{"formula": "Sc2S3 (scandium(III) sulfide)", "sg": "Fddd", "xc": "r2SCAN", "static dielectric constant": 20}
{"formula": "Fe5(PO4)4", "sg": "P-1", "xc": "r²SCAN+U, with HSE06's ε∞", "static dielectric constant": 8}
{"formula": "Y2Ti2O7 (yttrium dititanate)", "sg": "P2_1/c", "xc": "r2SCAN", "static dielectric constant": 13}
{"formula": "Sr2Hf3O8", "sg": "C2/m", "xc": "r2SCAN", "static dielectric constant": 14}
{"formula": "Mg3VO4", "sg": "Pm-3m", "xc": "r²SCAN+U, with HSE06's ε∞", "static dielectric constant": 10}
{"formula": "Sr12Al14O33 (S12A7)", "sg": "P1", "xc": "PBE0", "static dielectric constant": 7}
{"formula": "SiNCl", "sg": "Pca2_1", "xc": "r2SCAN", "static dielectric constant": 4}
{"formula": "Li3GaSiO5", "sg": "Pna21", "xc": "HSE06", "static dielectric constant": 6}
{"formula": "Ba3Hf2O7", "sg": "I4/mmm", "xc": "r2SCAN", "static dielectric constant": 30}
{"formula": "rhombohedral LaGaO3", "sg": "R-3c", "xc": "r²SCANh", "static dielectric constant": 29, "measured": "LaGaO3 (Pnma): static permittivity 25 (single crystal)"}
{"formula": "NaO3 (sodium ozonide)", "sg": "Imm2", "xc": "r²SCAN+U, with HSE06's ε∞", "static dielectric constant": 4}
{"formula": "Ag3Cu3P2S8", "sg": "P1", "xc": "r²SCANh", "static dielectric constant": 9}
{"formula": "Al2SnO5", "sg": "Cmcm", "xc": "r²SCANh", "static dielectric constant": 16}
{"formula": "ZnAl2Te4", "sg": "I-4", "xc": "r²SCANh", "static dielectric constant": 9}
{"formula": "Sr2Ta2O7 (strontium pyrotantalate)", "sg": "C2/m", "xc": "r2SCAN", "static dielectric constant": 10}
{"formula": "Sr2MnHfO6", "sg": "I4/m", "xc": "r²SCAN, with HSE06's ε∞", "static dielectric constant": 27}